First-principles data

| Compound | Space group | Theory | Result | experiment |
|---|---|---|---|---|
| Ag7PbP3S12 | P21/c | r²SCAN-L | unit cell dimension a 10.909 Å; b-axis lattice constant 9.933 Å; cell length c 21.424 Å; β 118.99 deg | - |
| Tl3AsSe3 | R3m | rVV10 | unit cell dimension a 10.090 Å; cell length c 7.210 Å | a = 9.87, c = 7.094 Å (single crystal) |
| B19 TiPt | - | rVV10 | unit cell dimension a 4.669 Å; b-axis lattice constant 2.802 Å; cell length c 4.904 Å | a = 4.592, b = 2.761, c = 4.838 Å (powder, on the paper's own axes) |
| Ag5IO6 | R-3c | B3LYP | unit cell dimension a 6.076 Å; cell length c 32.899 Å | a = 5.937, c = 32.147 Å (diffraction) |
| antifluorite K2Se | Fm-3m | hybrid DFT (HSE06) | unit cell dimension a 7.704 Å | a = 7.68 Å (fluorite, X-ray diffraction) |
| rock-salt NaF | Fm-3m | optB88-vdW | unit cell dimension a 4.633 Å | a = 4.62 Å (cubic) |
| ZrAu2 | I4/mmm | DFT-LDA | unit cell dimension a 3.517 Å; cell length c 8.655 Å | a = 3.53 Å (MoSi2 type) |
| Hg7InS6Cl5 | P-1 | HSEsol | unit cell dimension a 7.380 Å; b-axis lattice constant 10.555 Å; cell length c 13.760 Å; α 109.49 deg; β 105.38 deg; lattice angle γ 93.31 deg | - |
| HoRh | Pm-3m | MS2 | unit cell dimension a 3.363 Å | a = 3.388 Å |
| K2SO4 | Pnma | PBE+D3 | unit cell dimension a 7.482 Å; b-axis lattice constant 5.771 Å; cell length c 10.090 Å | a = 7.478, b = 5.77, c = 10.071 Å (296 K, diffraction, on the paper's own axes) |
| orthorhombic GeS2 | Fdd2 | OFR2 | unit cell dimension a 11.669 Å; b-axis lattice constant 22.515 Å; cell length c 7.039 Å | a = 11.66, b = 22.34, c = 6.86 Å (diffraction, on the paper's own axes) |
| L12 PdAu3 | Pm-3m | BEEF-vdW | unit cell dimension a 4.152 Å | - |
| L12 ScRh3 | - | HSEsol | unit cell dimension a 3.849 Å | a = 3.898 Å (ordered Cu3Au type) |
| blythite (Mn5Si3O12) | - | AM05 | unit cell dimension a 11.777 Å | a = 11.85 Å (diffraction) |
| LaAu | Pnma | revPBE+D3 | unit cell dimension a 7.386 Å; b-axis lattice constant 4.817 Å; cell length c 5.933 Å | a = 7.605 Å (single crystal, 295 K, single-crystal X-ray diffraction, on the paper's own axes) |
| C15 YIr2 | - | BEEF-vdW | unit cell dimension a 7.602 Å | a = 7.518 Å (C15) |
| L12 YPt3 | - | RPBE | unit cell dimension a 4.153 Å | a = 4.076 Å (diffraction) |
| ZnSb2O6 | P42/mnm | PBE0 | unit cell dimension a 4.681 Å; cell length c 9.265 Å | a = 4.67, c = 9.24 Å (ordoñezite) |
| zvyagintsevite (Pd3Pb) | - | optB86b-vdW | unit cell dimension a 4.074 Å | a = 4.021 Å (Cu3Au type, alloy in Pd3Pb + Pd3Pb2 two-phase field, X-ray diffraction) |
| Ca12Al14O33 | I-4 | PBE+D3 | unit cell dimension a 12.027 Å; cell length c 11.930 Å | - |
| PbCuAsS3 | Pmn21 | DFT (PBE) | unit cell dimension a 7.693 Å; b-axis lattice constant 8.211 Å; cell length c 9.075 Å | a = 7.634 Å (X-ray back-reflection, on the paper's own axes) |
| Rh2O3 | R-3c | LAK | unit cell dimension a 5.219 Å; cell length c 14.057 Å | a = 5.108, c = 13.87 Å (corundum, low-temperature modification) |
| schreibersite (Fe3P) | - | PBE0 | unit cell dimension a 9.202 Å; cell length c 4.767 Å | a = 9.107, c = 4.46 Å (tetragonal) |
| LiClO4 | Pnma | PBE+D3 | unit cell dimension a 8.686 Å; b-axis lattice constant 6.826 Å; cell length c 4.857 Å | a = 8.657, b = 6.913, c = 4.832 Å (diffraction, on the paper's own axes) |